Computed values

| Crystal | Space group | System | Functional | Remark | Theoretical band gap [eV] | measured |
|---|---|---|---|---|---|---|
| ordered LiMg0.5Zn0.5H3 | R3, no. 146 | - | HISS | - | 4.10 | - |
| Mo2WNb | P4/mmm, no. 123 | - | r2SCAN+rVV10 | - | 0.00 | - |
| Pd2PtAl | P4/mmm | - | hybrid DFT (HSE06) | - | 0.00 | - |
| Sn3S2Se4 | P3m1, no. 156 | under uniaxial strain of +0.5% in the [0001] direction | DD-RSH-CAM | - | 1.49 | - |
| LiO8 | Cm | at 6 GPa | hybrid DFT (HSE06) | - | 0.00 | - |
| Ba3Mg2Cu2P4 | P-3m1 | on the lattice of Ba3Mg2Cu2As4 | r2SCAN+D3(BJ) | - | 0.59 | - |
| Rb2H2Te | C2/c, no. 15 | +0.8% (100) biaxial strain | DD-RSH-CAM | - | 5.00 | - |
| ordered Ba0.5Sr0.5F | R-3m, no. 166 | - | r2SCAN+SOC | - | 0.00 | - |
| SnZnPb3Te5 | R3m, no. 160 | - | hybrid DFT (HSE06) | doubtful: so small a gap may close between the k-points | 0.08 | - |
| ordered TiTaSe0.25S0.75 | I4mm, no. 107 | - | r2SCAN+D3(BJ) | - | 0.00 | - |
| Ni2LaP2 | I4/mmm, no. 139 | pressure: 6 GPa | hybrid DFT (HSE06) | - | 0.00 | Ni2LaP2 (I4/mmm) at ambient pressure: band gap = 0 eV (a metal, no gap) |
| AuNi2Pt3 | P4/mmm, no. 123 | pressure: 7.5 GPa | hybrid DFT (HSE06) | - | 0.00 | - |
| Sn4CuNi | P4/mmm, no. 123 | - | HSE12s | - | 0.00 | - |
| ScCsO2 | P63/mmc, no. 194 | using the CsLuO2 cell parameters | DFT (r2SCAN) | - | 2.85 | - |
| VAlGaInAs4 | Pm, no. 6 | under uniaxial strain of +2.4% in the [100] direction | DFT-LDA | - | 0.00 | - |
| θ-TaN | P-6m2 | +0.75% biaxial strain in the (10-10) plane | DFT (PBEsol) | - | 0.00 | unstrained TaN (ε, hexagonal, P-62m): band gap = 0 eV (a metal, no gap) |